Simulation summary

Cl8OPSb (Pnma, #62)
functional: rVV10
remark: without LO-TO splitting
highest zone-center phonon frequency: 1090 cm⁻¹

NbScZn4 (F-43m, #216)
functional: PET-OMat-S (machine-learned potential)
remark: without LO-TO splitting
highest zone-center phonon frequency: 284 cm⁻¹

RbK4CuAs2 (R-3m)
functional: PET-MAD-S 1.6 (machine-learned potential)
remark: without LO-TO splitting
highest zone-center phonon frequency: 254 cm⁻¹

C3CrTaTi (Imm2, #44)
functional: SevenNet-0 (machine-learned potential)
remark: without LO-TO splitting
highest zone-center phonon frequency: 577 cm⁻¹

Mo2S5Te3W2 (P3m1, #156)
functional: PET-OMat-S+D3(BJ) (machine-learned potential)
remark: without LO-TO splitting
highest zone-center phonon frequency: 430 cm⁻¹

AuGa4Mg5 (R-3m, #166)
functional: DFT-PBEsol
remark: without LO-TO splitting
highest zone-center phonon frequency: 275 cm⁻¹

LaPRhSi (P4/nmm, #129)
functional: DFT-PBEsol
remark: without LO-TO splitting
highest zone-center phonon frequency: 501 cm⁻¹

AgBGeO4 (I-4)
functional: MACE-MPA-0+D3(BJ) (machine-learned potential)
remark: without LO-TO splitting
highest zone-center phonon frequency: 912 cm⁻¹

FePdTa3 (Cmme, #67)
functional: MACE-MPA-0 (machine-learned potential)
remark: without LO-TO splitting
highest zone-center phonon frequency: 187 cm⁻¹

Pb6Si5Sn3 (R3m, #160)
functional: PET-MAD-S 1.6 (machine-learned potential)
remark: without LO-TO splitting
highest zone-center phonon frequency: 429 cm⁻¹

GaAl4P4As (I-4)
functional: MACE-MPA-0 (machine-learned potential)
remark: without LO-TO splitting
highest zone-center phonon frequency: 414 cm⁻¹

AlBa2Pb (R3m, #160)
functional: PET-OMat-S (machine-learned potential)
remark: without LO-TO splitting
highest zone-center phonon frequency: 230 cm⁻¹

Cu2Se2SnTe2Zn (C2, #5)
functional: PET-MAD-S 1.6 (machine-learned potential)
remark: without LO-TO splitting
highest zone-center phonon frequency: 208 cm⁻¹

IrW3 (Pm-3n, #223)
functional: DFT-PBEsol
remark: without LO-TO splitting
highest zone-center phonon frequency: 265 cm⁻¹

Cd3Hg3Se5Te (C2/m)
functional: MACE-MPA-0 (machine-learned potential)
remark: without LO-TO splitting
highest zone-center phonon frequency: 137 cm⁻¹

cubic barium titanium oxide (Pm-3m, #221), shear strain of +4.5% between the [001] and [110] directions
functional: DFT-PBEsol
remark: without LO-TO splitting
highest zone-center phonon frequency: 486 cm⁻¹
measured: unstrained BaTiO3 (P4mm): highest zone-centre phonon 515 cm⁻¹ (single crystal, Raman)

AlCu3Ti (Cmcm, #63)
functional: DFT-PBEsol
remark: without LO-TO splitting
highest zone-center phonon frequency: 320 cm⁻¹

H3KPt (P6_3/mmc, #194)
functional: DFT-HSE06
remark: without LO-TO splitting
highest zone-center phonon frequency: 1570 cm⁻¹

Ba3La3LuO9 (R3, #146)
functional: SevenNet-l3i5 (machine-learned potential)
remark: without LO-TO splitting
highest zone-center phonon frequency: 598 cm⁻¹

Cd2CuInSe4 (I-42m, #121)
functional: PET-OMAD-S+D3(BJ) (machine-learned potential)
remark: without LO-TO splitting
highest zone-center phonon frequency: 212 cm⁻¹

O6Sn2V (P4_2/mnm, #136)
functional: PET-OMat-S (machine-learned potential)
remark: not the ground state; without LO-TO splitting
highest zone-center phonon frequency: 723 cm⁻¹

Al3S4 (Fd-3m, #227)
functional: MACE-MPA-0 (machine-learned potential)
remark: without LO-TO splitting
highest zone-center phonon frequency: 370 cm⁻¹

CoW3 (Fm-3m)
functional: PET-OMat-S (machine-learned potential)
remark: without LO-TO splitting
highest zone-center phonon frequency: 191 cm⁻¹

C16H6N4O4 (P2_1, #4)
functional: HSE06+D3(BJ)
remark: without LO-TO splitting
highest zone-center phonon frequency: 3287 cm⁻¹

Pt8SbP2 (C2/m)
functional: PET-OMat-S (machine-learned potential)
remark: without LO-TO splitting
highest zone-center phonon frequency: 363 cm⁻¹

HfZr7 (Immm, #71)
functional: MACE-MPA-0 (machine-learned potential)
remark: without LO-TO splitting
highest zone-center phonon frequency: 135 cm⁻¹

Ba2P2O7 (C2/m)
functional: MACE-MPA-0 (machine-learned potential)
remark: without LO-TO splitting
highest zone-center phonon frequency: 1024 cm⁻¹

Rb3CrH6 (Fm-3m)
functional: DFT-PBEsol
remark: without LO-TO splitting
highest zone-center phonon frequency: 1600 cm⁻¹

CrHfF6 (I4/mmm)
functional: SevenNet-0 (machine-learned potential)
remark: without LO-TO splitting
highest zone-center phonon frequency: 626 cm⁻¹

Au2CuSnTe4 (I-42m, #121)
functional: DFT-HSE06
remark: without LO-TO splitting
highest zone-center phonon frequency: 176 cm⁻¹

zirconium(IV) telluride (P-3m1, #164)
functional: optB88-vdW
remark: without LO-TO splitting
highest zone-center phonon frequency: 206 cm⁻¹

CuInPd4 (Cmmm, #65)
functional: DFT-PBEsol
remark: without LO-TO splitting
highest zone-center phonon frequency: 216 cm⁻¹